Q: What does DFT-PBEsol give for ordered Hf0.25Zr0.75O2 (Pmm2, orthorhombic) (remark: without LO-TO splitting)?
A: The highest phonon wavenumber at q = 0 (without LO–TO splitting) is 943 cm^-1.

Q: What does DFT-HSE06 give for CsBaBr3 (Pnma) (on the lattice of CsPbBr3)?
A: The calculated bandgap is 5.6 eV.

Q: What does DFT-PBEsol give for YNbGa (P4/nmm) (on the lattice of YNbSi)?
A: The room-temperature resistivity is 35 uOhm cm.

Task: estimate the DFT-HSE06 result for TaSi4C4Sn (P3m1, trigonal).
Answer: E_f 0.2 eV per atom

Q: What does PET-OMat-S (machine-learned potential) give for PtNb2Ta2 (Cm, monoclinic)?
A: The shear sound speed (polycrystalline) is 2.125 km s⁻¹ and the Debye temperature from elastic constants is 273.3 K.

Task: estimate the DFT-r2SCAN result for Mg3NSb (Pm-3m, cubic).
Answer: calculated bandgap 1.2 eV
In experiments on Mg3NSb (Pm-3m), the smallest direct gap is 1.3 eV (film, 295 K, optical absorption onset).

Q: What does DFT-r2SCAN give for CuSrAs (P63/mmc, hexagonal)?
A: The average volume per atom is 22 Å³/atom.

Task: estimate the DFT-r2SCAN result for GaIn2Y6P3 (C2/m, monoclinic) (biaxially strained by -0.5% in the (010) plane).
Answer: lowest optical-branch frequency at the BZ center (negative for an imaginary mode) 50.52 cm^-1

Q: What does PET-OMat-S (machine-learned potential) give for HgCuAgGeTe4 (I-4, tetragonal)?
A: The average volume per atom is 31 Å³/atom.

Q: What does DFT-r2SCAN give for MgCdRh2N2 (P4/mmm)?
A: The N(E) within ~0.2 eV of EF is 0.471 states/eV per atom, the Hill-averaged shear modulus GH is 53.40 GPa, the Young's modulus E in the Hill approximation is 142.8 GPa, the second-order elastic constant C11 is 168.9 GPa, the second-order elastic constant C12 is 73.28 GPa and the second-order elastic constant C13 is 108.7 GPa.

Task: estimate the DFT-r2SCAN result for Mo6RhAg (Pm-3).
Answer: N(E) within ~0.2 eV of EF 1.130 states/eV per atom

Task: estimate the DFT-HSE06 result for ordered Hg0.4Zn0.6S (R3m, rhombohedral).
Answer: E_f -0.7 eV per atom

Q: What does HISS give for IrGaGe (F-43m) (remark: without LO-TO splitting)?
A: The highest phonon wavenumber at q = 0 (without LO–TO splitting) is 180 cm^-1.

Q: What does DFT-PBEsol give for MnFeZn4 (P4/mmm) (+1.6% uniaxial strain along [100])?
A: The lowest optical-branch frequency at the BZ center (negative for an imaginary mode) is 77.46 cm^-1.

Task: estimate the PET-OMat-S+D3(BJ) (machine-learned potential) result for Ga2CS (I-42d, tetragonal).
Answer: B0 106 GPa

Q: What does r2SCAN+D3(BJ) give for Ti2S2SeTe (P3m1, trigonal) (cell parameters taken from Hf2S2SeTe)?
A: The calculated bandgap is 0.0 eV.

Q: What does DFT-PBEsol give for AlCuSTe (Cc, monoclinic) (biaxially strained by +1% in the (001) plane) (remark: without LO-TO splitting)?
A: The highest phonon wavenumber at q = 0 (without LO–TO splitting) is 407 cm^-1.

Task: estimate the PBEsol+DMFT result for Pd5SnGe (P4/mmm).
Answer: largest long-lived d-shell local moment in the paramagnetic state 0.000 μB, max. instantaneous d moment 0.710 μB and QP mass enhancement 1.023

Q: What does DD-r2SCANH give for zinc-blende CuBr?
A: The calculated bandgap is 1.7 eV.
As measured, it has a band gap of 2.94 eV (cubic, 300 K, direct).

Task: estimate the DFT-PBEsol result for ordered Hf0.5Zr1.5P (I4mm, tetragonal).
Answer: average volume per atom 18 Å³/atom

Task: estimate the DFT-HSE06 result for InZnAgSe3 (P1, triclinic).
Answer: average volume per atom 26 Å³/atom

Task: estimate the DFT-r2SCAN result for ordered MgS0.8Te0.2 (I-4m2, tetragonal).
Answer: lowest optical-branch frequency at the BZ center (negative for an imaginary mode) 54.17 cm^-1

Task: estimate the r2SCANh result for Al2InNAs2 (P3m1, trigonal) (biaxially strained by -1.5% in the (0001) plane, cell otherwise fixed) (remark: doubtful: the k-mesh, or the interpolation on it, may be too coarse).
Answer: calculated bandgap 0.2 eV

Q: What does PET-OMat-S+D3(BJ) (machine-learned potential) give for ZnHgBe2Te4 (P3m1, trigonal) (remark: without LO-TO splitting)?
A: The highest phonon wavenumber at q = 0 (without LO–TO splitting) is 492 cm^-1.

Q: What does DFT-r2SCAN give for LiFeZr2O6 (R3)?
A: The calculated bandgap is 2.0 eV.

Q: What does r2SCAN+rVV10 give for LaC8 (P6/mmm, hexagonal)?
A: The E_f is -0.1 eV per atom.

Q: What does DFT-PBEsol give for rock-salt CaSe (Fm-3m, cubic) (under uniaxial strain of +0.5% in the [111] direction)?
A: The E_strain is 0.128 meV/atom and the longitudinal stress in uniaxial tension (+) or compression (−) is 0.350 GPa.

Task: estimate the DFT-PBEsol result for Rb3AuC4N4 (R3c).
Answer: B0 13 GPa

Task: estimate the DFT-HSE06 result for Al3ScMg2O8 (Cm, monoclinic).
Answer: average volume per atom 9 Å³/atom

Task: estimate the DFT-HSE06 result for Rb3AsO4 (P63).
Answer: calculated bandgap 3.9 eV

Task: estimate the DFT-r2SCAN result for GaSrN (P4/nmm, tetragonal) (under uniaxial strain of -2% in the [100] direction).
Answer: lowest optical-branch frequency at the BZ center (negative for an imaginary mode) 57.10 cm^-1

Task: estimate the DFT-HSE06 result for Ag4SrBa3Se6 (Cm, monoclinic) (biaxially strained by -1% in the (100) plane).
Answer: calculated direct gap Eg,dir 1.982 eV, E_strain 1.395 meV/atom and mean in-plane stress (negative in compression) -0.819 GPa